First-principles data

formula, space group, system, experimental value, method, remark, result
3DMAS at 200 °C, -, -, -, PBE-D3, -, E_saddle (oxide) 0.16 eV; ΔE_rxn on oxide -0.71 eV; log₁₀ of the exposure needed for conformal coating of the hole (Pa·s) 4.85; log₁₀(fraction of the slower surface coated) -5.25
orthorhombic IrRe, No. 51, (011) surface, -, r²SCAN, -, γ_surf 3.45 J/m^2
Br|Ge3Si2|Br at −1.5% strain with 12×10¹² electrons per cm², -, -, -, "LDA (rigid bands)", -, Stark shift of the band gap 162 meV; t_CET 1.51 nm
"Pd/Pd(100) (ε = +2%, T = 400 K, F = 0.5 ML/s)", -, -, -, PBE barriers and bonds in kinetic Monte Carlo, -, log₁₀ of the island density N in cm⁻² 13.04; proportion of seed left uncovered after 1 monolayers 12.2 %
hexagonal BaGaSn, No. 194, -, -, r2SCAN+rVV10, -, atomic volume 31.3 Å^3/atom
tetragonal O11Sr12, No. 123, -, -, r2SCAN+rVV10, -, atomic volume 18.0 Å^3/atom
tetragonal CuGaI4, No. 82, -, -, r²SCAN, -, net spin moment 0.00 Bohr magnetons per atom
LaRhSi, P213, -, -, PBEsol, -, net spin moment 0.00 Bohr magnetons per atom
tetragonal LaNi2Si2, No. 139, "(001) surface, spin-unpolarized", -, r²SCAN, -, vacuum work function 1.73 eV
HfTiSe4, P2/m, -, -, optB86b-vdW, -, atomic volume 23.2 Å^3/atom
FeB-type LaSi, No. 62, -, density = 5.43 g/cm³ (X-ray), r²SCAN, -, mass per unit volume 5.35 g/cc; cohesion energy 5.10 eV/atom
Hg4In3Ga5S16, I-4, (110) surface, -, band alignment in G0W0 (on r2SCAN's bands), -, "G0W0 ionization potential 7.95 eV; EA (G0W0, most stable surface) 5.18 eV"
hexagonal Cu5Yb, No. 191, -, volume = 14.83 Å³/atom (diffraction), r²SCAN, -, atomic volume 14.5 Å^3/atom
"GaAs:Be (N_Be = 10^20.48 cm⁻³, T_growth = 900 °C, anion share = 0.72)", -, -, -, HSE (33% exact exchange) defect energies in mass action, "in holes, at the solubility limit", log10 of the doping limit in cm⁻³ 19.86
NiCuZn, P4mm, (001) surface, -, RPBE, -, E_ad of C using RPBE 2.55 eV; E_ad of O using RPBE 0.53 eV; RPBE adsorption energy of C relative to that of O 2.01 eV
orthorhombic Ba3GeO, No. 62, -, -, r2SCAN+rVV10, -, formation energy -1.56 eV/atom
hexagonal AsGdNi, No. 187, -, -, r²SCAN, -, mass per unit volume 8.64 g/cc; energy above the convex hull of competing phases 31 meV/atom; cohesion energy 4.98 eV/atom; total DOS at the Fermi energy 0.35 per eV per atom
SrAl2O4, P21, -, volume = 13.71 Å³/atom (diffraction), r²SCAN, -, atomic volume 13.7 Å^3/atom
B2 OsTi, No. 221, (110) surface, -, "PET-MAD, on structures that it relaxed and DFT didn't", "on (110), with the saddle 0.59 eV below the gas", activation energy for dissociative chemisorption of N2(g) (ML potential energies and geometries) 0.00 eV
Rb2AgSbCl6, R-3, -, -, r2SCAN+rVV10, -, formation energy -1.53 eV/atom
orthorhombic B4HIr6Pr2, No. 38, spin-unpolarized, -, r²SCAN, -, atomic volume 13.0 Å^3/atom
defect chalcopyrite CdAl2Se4, I-4, -, volume = 25.20 Å³/atom (diffraction), r²SCAN, -, atomic volume 26.1 Å^3/atom
PbZrF6, Cmme, "element: F, temperature: 800, vacancies: 0", -, "PET-MAD, by classical dynamics", -, "F diffusion activation energy E_a (defect-free crystal, universal MLIP MD) 1.85 eV"
orthorhombic SiTi2Y, No. 63, (010) surface, -, r²SCAN, -, γ_surf 0.86 J/m^2